DFT results

LiYbW₂O₈ (P2/c); GGA-PBEsol; lattice constant a 4.953 Å; lattice constant b 5.860 Å; lattice constant c 10.835 Å; cell angle β 114.60 degrees
zinc-blende carborundum; RPBE; lattice constant a 4.402 Å; vs observed: a = 4.359 Å (β (fcc))
tetragonal tungsten silicide; BLYP; lattice constant a 3.285 Å; lattice constant c 7.947 Å; vs observed: a = 3.212, c = 7.835 Å (MoSi2 type)
Zr₅Ge₃ (P6₃/mcm); PBE+D3; lattice constant a 8.015 Å; lattice constant c 5.550 Å; vs observed: a = 7.99 Å (Mn5Si3 type, at 31.2% Ge)
dysprosium ferrite (Pnma); revPBE+D3; formation energy -2.42 eV/atom; vs observed: formation enthalpy = -1379 kJ/mol (compiled experimental thermochemistry)
cubic aluminum monophosphide, with r2SCAN cell and atomic positions; evGW0; theoretical least direct gap 4.59 eV; vs observed: smallest direct gap = 3.6 eV (298 K)
In4Te3 (Pnnm); r²SCAN+rVV10, corrected for spin-orbit coupling; formation energy -0.37 eV/atom; vs observed: formation enthalpy = -235.5 kJ/mol (powder, 298.15 K, bomb calorimetry of the reaction with Te to InTe)
LaAuSb2 (P4/nmm); revPBE+D3; lattice constant a 4.408 Å; lattice constant c 10.215 Å; vs observed: a = 4.436, c = 10.432 Å (diffraction)
Tl2Cu2SnS4 (Ibam); rev-vdW-DF2; theoretical least direct gap 0.59 eV
pyrophanite (MnTiO3) (R-3); SCAN; spin moment of Mn 4.04 μB; vs observed: ordered moment = 4.529 μB (for Mn, 5 K, neutron powder diffraction)
half-Heusler ErPdBi; HSEsol; lattice constant a 6.558 Å; vs observed: a = 6.595 Å (300 K, powder X-ray diffraction)
chalcopyrite ZnSnAs2 (I-42d); HSE; volume 25.5 Å³/atom; vs observed: volume = 25.04 Å³/atom (diffraction)
Tb3Fe5O12 (Ia-3d); rev-vdW-DF2; isotropic shear modulus 69.0 GPa; isotropic Young's modulus 181 GPa; isotropic Poisson's ratio 0.308; elastic constant C11 251 GPa; elastic constant C12 110 GPa; elastic constant C13 110 GPa
C40 niobium disilicide; r²SCAN+D3; lattice constant a 4.766 Å; lattice constant c 6.551 Å; vs observed: a = 4.785, c = 6.576 Å (CrSi2 type (C40), X-ray diffraction)
monoclinic copper monoxide (C2/c); GGA-PBE (remark: the same as without the splitting, since it is a metal in PBE); highest phonon at Γ with LO-TO splitting 518 cm⁻¹
BaLa2In2Se7 (Pbam); HSE; theoretical band gap 1.60 eV
iridium disulphide (Pnma), with r2SCAN cell and atomic positions; G0W0@r²SCAN, plus r²SCAN's shift by spin-orbit coupling; theoretical least direct gap 1.11 eV; vs observed: optical gap = 0.9 eV (orthorhombic, polycrystal, p-type)
RhSn₂ (I4/mcm); optB86b-vdW; lattice constant a 6.446 Å; lattice constant c 5.725 Å; vs observed: a = 6.398, c = 5.643 Å (CuAl2 type, quenched from above 500 C)
disodium trititanate (P2₁/m); GGA-PBE; formation energy -2.77 eV/atom; vs observed: formation enthalpy = -3489.5 kJ/mol (298 K)
Ba₂Cu₃O₄Cl₂ (I4/mmm); HSE; formation energy -1.69 eV/atom
inverse spinel diiron nickel tetraoxide (Imma); GGA-PBE; formation energy -1.15 eV/atom; vs observed: NiFe2O4 (trevorite, Fd-3m): formation enthalpy = -258.1 kcal/mol
KF (Fm-3m); B3LYP (remark: of the electrons alone, at long wavelengths); refractive index 1.37; birefringence 0.000; vs observed: refractive index = 1.362 (at 589 nm)
Zr₂InC MAX phase; BLYP; elastic constant C33 192 GPa; elastic constant C44 61.4 GPa; elastic constant C66 84.1 GPa
B1 lead monosulfide; PBE+D3; electronic permittivity 17.1; vs observed: electronic permittivity = 17 (infrared refractive index)